CaLaRu<sub>2</sub>Sn<sub>2</sub> (space group P4mm) was studied in r²SCAN, where its lowest optical phonon frequency at Γ (imaginary shown as negative) equals 80.82 cm^-1.

K2MgZnAs2 (space group P-4m2) was studied in PBEsol (remark: without LO-TO splitting), where its top zone-centre optical mode equals 290 cm^-1.

InAl<sub>3</sub>N<sub>2</sub>P<sub>2</sub> (space group Cm) (on the lattice of InAl3N2As2) was studied in r2SCAN+SOC, where its calculated E<sub>gap</sub> equals 0.00 eV.

Within HSEsol, bismuth thioiodide (BiSI) (space group P3m1) is found to have a calculated E<sub>gap</sub> of 2.40 eV. Experimentally, BiSI (Pnma) has an optical gap of 1.58 eV (light polarised E perpendicular to c).

Within HSE12s, CaSc<sub>2</sub>Rh<sub>3</sub> (space group P4/mmm) (on the lattice of CaSc2Pt3) (remark: without LO-TO splitting) is found to have a top zone-centre optical mode of 262 cm^-1.

MgPt<sub>3</sub>O<sub>8</sub> (space group R-3m) was studied in r2SCAN+D3(BJ)-ATM, where its formation energy per atom equals -0.85 eV per atom.

4H-carborundum (+1.5% biaxial strain in the (10-10) plane) was studied in WC, where its calculated E<sub>gap</sub> equals 1.93 eV. Experimentally, unstrained SiC (4H, P63mc) has a band gap of 3.3 eV.

Within WC, matlockite-type BaFBr is found to have a calculated min. direct gap of 4.742 eV. In the lab, it shows a band gap of 8.3 eV (excitation spectrum threshold).

Within MACE-MPA-0 (machine-learned potential), YNiHgGe<sub>2</sub> (space group I-4m2) (+1.5% biaxial strain in the (001) plane) is found to have a lowest optical phonon frequency at Γ (imaginary shown as negative) of -52.05 cm^-1.

Hf<sub>2</sub>TaV<sub>3</sub>N<sub>6</sub> (space group R32) was studied in SevenNet-l3i5 (machine-learned potential), where its isotropic shear modulus μ (Hill approximation) equals 113.6 GPa, its Hill Young's modulus E<sub>H</sub> equals 299.0 GPa, its C<sub>11</sub> equals 401.0 GPa, its C<sub>12</sub> equals 180.3 GPa, its C<sub>13</sub> equals 184.7 GPa and its C<sub>33</sub> equals 566.7 GPa.

In<sub>6</sub>P<sub>2</sub>AsSb<sub>3</sub> (space group P3m1) was studied in r2SCAN0, where its calculated min. direct gap equals 0.372 eV.

La<sub>5</sub>TiIn<sub>2</sub>N<sub>2</sub> (space group I4/mmm) was studied in HISS, where its atomic volume equals 24.8 Å³ per atom.

VCuAs (space group P4/nmm) was studied in WC, where its calculated E<sub>gap</sub> equals 0.00 eV.

TaTi<sub>3</sub>C<sub>2</sub>N<sub>2</sub> (space group P4/mmm) was studied in PBEsol, where its compression modulus equals 304 GPa.

Within HSE06+D3(BJ), Hf3S2Se3Te (space group P3m1) (-2.4% biaxial strain in the (0001) plane) is found to have an electronic DOS in a window of about ±0.2 eV centered on the Fermi energy of 0.139 states/eV per atom, an E<sub>strained</sub> − E<sub>unstrained</sub> of 12.29 meV/atom and an average in-plane stress (tensile positive) of -3.323 GPa.

Within PBEsol, SrSi<sub>4</sub>O<sub>9</sub> (space group C2) is found to have an atomic volume of 10.9 Å³ per atom.

Within HSE06, Ba<sub>2</sub>Sr<sub>2</sub>O<sub>3</sub> (space group Cmm2) is found to have a formation energy per atom of -2.14 eV per atom.

Ga<sub>4</sub>Te<sub>3</sub>Se (space group Pm) was studied in RS-DDH, where its calculated E<sub>gap</sub> equals 1.10 eV.

CdTl<sub>2</sub>Cl<sub>2</sub> (space group I4/mmm) was studied in LDA, where its hole eff. mass (directional harmonic avg.) equals 0.616 m_0.

Within PBEsol, Hg<sub>4</sub>OTe<sub>3</sub> (space group P3m1) is found to have a calculated E<sub>gap</sub> of 0.00 eV.

PtRh<sub>2</sub>Ga (space group Cmmm) was studied in HSE03 (remark: without LO-TO splitting), where its top zone-centre optical mode equals 243 cm^-1.

Within LDA, BeO (space group P42/mnm) (+2% uniaxial strain along [110], other dimensions held) is found to have an E<sub>strained</sub> − E<sub>unstrained</sub> of 3.046 meV/atom and an applied uniaxial stress (σ > 0 for tension) of 7.641 GPa.

Cd<sub>3</sub>Zn<sub>2</sub>Te<sub>5</sub> (space group I-4m2) was studied in r2SCAN+rVV10, where its atomic volume equals 31.9 Å³ per atom.

Within PBEsol, NiCu<sub>2</sub>Al<sub>3</sub> (space group Cmmm) is found to have a calculated E<sub>gap</sub> of 0.00 eV.

Within PET-OMat-S (machine-learned potential), YPd<sub>4</sub>Ag (space group F-43m) is found to have a longitudinal sound velocity v<sub>l</sub> (polycrystalline) of 4.354 km/s, a shear sound speed (polycrystalline) of 2.169 km/s and a θ<sub>D</sub>^el of 277.0 K.

BiSbSeTe2 (space group P2/m) was studied in r2SCAN0, where its calculated E<sub>gap</sub> equals 1.20 eV.

Within r²SCAN, RbCdIrBr<sub>5</sub>Cl (space group P1) (remark: doubtful) is found to have a hole eff. mass (directional harmonic avg.) of 2.500 m_0.

AgTaCl6 (space group R-3) was studied in BEEF-vdW (remark: without LO-TO splitting), where its top zone-centre optical mode equals 357 cm^-1.

Rb<sub>2</sub>SCl<sub>6</sub> (space group Fm-3m) (+1% uniaxial strain along [111]) was studied in r2SCAN+D4, where its low-frequency dielectric constant equals 7.8.

Within optPBE-vdW, Hf<sub>2</sub>ZrAu<sub>3</sub>Ag<sub>3</sub>Zn<sub>3</sub> (space group Imm2) is found to have a formation energy per atom of -0.27 eV per atom.

Cd<sub>2</sub>HgSe<sub>3</sub> (space group Cc) (-1.5% biaxial strain in the (001) plane) was studied in MACE-MPA-0 (machine-learned potential), where its lowest optical phonon frequency at Γ (imaginary shown as negative) equals 24.64 cm^-1.

Al<sub>2</sub>Te<sub>5</sub> (space group Cc) (on the lattice of In2Te5) was studied in PET-OMat-S+D3(BJ) (machine-learned potential) (remark: doubtful; without LO-TO splitting), where its top zone-centre optical mode equals 362 cm^-1.